r²SCAN predicts that Zn3V (#221) (-4.5% biaxial strain parallel to (001)) (remark: without LO-TO splitting) has an ω_max(Γ) of 313 1/cm.
GGA-PBE gives HfTiMo2C4 (C2/m) (-3% uniaxial strain along [010]) a DOS within ~0.2 eV of EF of 0.277 states/eV per atom, a strain energy per atom of 15.07 meV per atom and a σ (uniaxial, tension positive) of -15.32 GPa.
GGA-PBEsol gives PtHf3Si4 (#6) (at the lattice parameters of Ti3PtSi4) a ⟨dNN⟩ of 2.455 Å and an average of the 7 shortest interatomic distances from the Hf site of 2.620 Å.
PBEsol+SOC gives a sheet of Re2S3Se a DOS within ~0.2 eV of EF of 0.238 states/eV per atom.
r²SCAN gives HgSr (#221) a cell volume per atom of 31.4 Å3/atom. As measured, HgSr (Pm-3m) has a volume of 30.93 Å³/atom (diffraction).
rev-vdW-DF2 gives SnIr3Nb3GeSi2 (#6) a cell volume per atom of 17.5 Å3/atom.
MACE-MPA-0 (machine-learned potential) predicts that TiRu3O8 (C2/m) (remark: without LO-TO splitting) has an ω_max(Γ) of 635 1/cm.
PBE+D3(BJ) gives ordered SnS1.25Se0.75 (#8) an E_f of -0.46 eV per atom.
non-SCC DFTB (tight binding) predicts that low cristobalite (SiO2) has a cell volume per atom of 13.5 Å3/atom. As measured, it has a volume of 14.36 Å³/atom (301 K, diffraction).
GFN1-xTB (tight binding) gives In4PAs3 (Cmmm) a lowest zone-centre optic mode frequency (negative when imaginary) of -36.26 1/cm.
GGA-PBEsol predicts that rutile GeO2 (P42/mnm) (+1.6% uniaxial strain along [100]) has an electron band mass of 0.22 mₑ.
CHGNet 0.3.0 (machine-learned potential) gives AlBNAs (#160) (-1.5% biaxial strain parallel to (0001)) a strain energy per atom of 2.565 meV per atom and a ⟨σ∥⟩ (tension positive) of -2.194 GPa.